Within GGA-PBEsol, monoclinic ordered Hf0.5Ti0.5NbO4 (Pm, monoclinic) is found to have a volume per atom of 11.5 Å^3/atom.
Si2CGe (P3m1) (+3% biaxial strain in the (0001) plane) was studied in GGA-PBEsol, where its volume per atom equals 16.5 Å^3/atom.
rhombohedral Mo4Te3 (R-3m, rhombohedral) was studied in PBE+D3(BJ), where its volume per atom equals 19.0 Å^3/atom.
Within rev-vdW-DF2, orthorhombic ordered W0.25Mo0.75Te2 (Imm2, orthorhombic) (+2.4% uniaxial strain parallel to [010]) is found to have a volume per atom of 25.9 Å^3/atom.
Within PET-OMAD-S+D3(BJ) (machine-learned potential), SnSSe (C2/m) (+0.5% uniaxial strain along [010]) is found to have a volume per atom of 22.4 Å^3/atom.
Within DFT-LDA, rhombohedral Mg2AsBr (R-3m, rhombohedral) (+0.5% (10-10) biaxial strain) (remark: doubtful) is found to have a volume per atom of 22.3 Å^3/atom.
Within PET-OMAD-S (machine-learned potential), monoclinic PdPt3SiGe3 (Pm, monoclinic) is found to have a volume per atom of 15.8 Å^3/atom.
Co2NiSi6 (P-3m1) was studied in GGA-PBE, where its volume per atom equals 13.0 Å^3/atom.
Within DFT-LDA, SrCa2F6 (I4/mmm) (-2% biaxial strain in the (001) plane) is found to have a volume per atom of 13.1 Å^3/atom.
Within rev-vdW-DF2, tetragonal ordered GeSe0.75Te0.25 (P4mm, tetragonal) is found to have a volume per atom of 24.1 Å^3/atom.
Within PET-MAD-S 1.6 (machine-learned potential), cubic YF3 (Pm-3m, cubic) is found to have a volume per atom of 20.5 Å^3/atom. Measurements on YF3 (Pnma) find a volume of 11.96 Å³/atom (diffraction).
cubic Ca3Mn4Si4 (I-43m, cubic) was studied in GGA-PBE, where its volume per atom equals 18.1 Å^3/atom.
trigonal PbGe2Se3 (P-3m1, trigonal) (+1.6% (0001) biaxial strain) was studied in GGA-PBE, where its volume per atom equals 25.5 Å^3/atom.
In4AlN2As3 (C2) was studied in PET-MAD-S 1.6 (machine-learned potential), where its volume per atom equals 21.0 Å^3/atom.
Within GGA-PBEsol, tetragonal Li2CrSe2 (P-4m2, tetragonal) is found to have a volume per atom of 20.4 Å^3/atom.
Within GGA-PBEsol, tetragonal Ag6InSn (P4/mmm, tetragonal) (-1.5% (001) biaxial strain) is found to have a volume per atom of 17.9 Å^3/atom.